Calculated properties

According to DFT (PBEsol), Ni3Fe [R-3m, no. 166] (under 12 GPa pressure) has a calculated band gap of 0.00 eV.
According to DFT (PBEsol), Cd8S3Te5 [P3m1] has an average volume per atom of 30.5 Å³/atom.
According to DFT (r2SCAN), GaFeO3 [R3c, no. 161] (at the lattice parameters of InFeO3) has a largest on-site spin moment of 4.143 μB. In experiments on unstrained GaFeO3 (Pna21), the ordered moment is 3.9 μB (for Fe, Fe1 site).
At the PBE+U level, BaCr2Nb2O9 [Cmc2_1, no. 36] shows a net spin moment of 0.43 μB/atom.
At the DFT (PBEsol) level, MnNiF4 [Cmmm, no. 65] (remark: not the ground state) shows an average volume per atom of 11.9 Å³/atom.
According to HSEsol, MnSe [P6_3/mmc, no. 194] (remark: not the ground state) has a largest on-site spin moment of 4.415 μB.
According to PW91, Li2Cr2CS [P4mm, no. 99] has an average DOS within approximately ±0.2 eV of the Fermi level of 0.673 states/eV per atom, a spin polarisation of the electronic states near the Fermi level of -2.66 % and a largest on-site spin moment of 0.417 μB.
According to MACE-MPA-0 (machine-learned potential), a nanosheet of PtTe2 (remark: without LO-TO splitting) has a top zone-centre optical mode of 166 cm⁻¹.
At the DFT (LDA) level, ZrTiS4 [P-3m1, no. 164] (+3% (0001) biaxial strain) (remark: without LO-TO splitting) shows a top zone-centre optical mode of 346 cm⁻¹.
According to DFT (PBEsol), Nb6AsP5 [Imm2, no. 44] (under uniaxial strain of +0.8% in the [010] direction) has a longest Nb bond length in the first coordination shell of 2.584 Å and an average lateral strain of -0.259 %.
At the PBE+U level, K2CrVF10 [Pmc21] shows an average volume per atom of 15.7 Å³/atom.
At the PET-OMat-S (machine-learned potential) level, Co2NiIn [I4/mmm] (-1.2% biaxial strain in the (001) plane) shows an elastic strain energy of 2.109 meV per atom and an average in-plane normal stress (+ tensile, − compressive) of -2.166 GPa.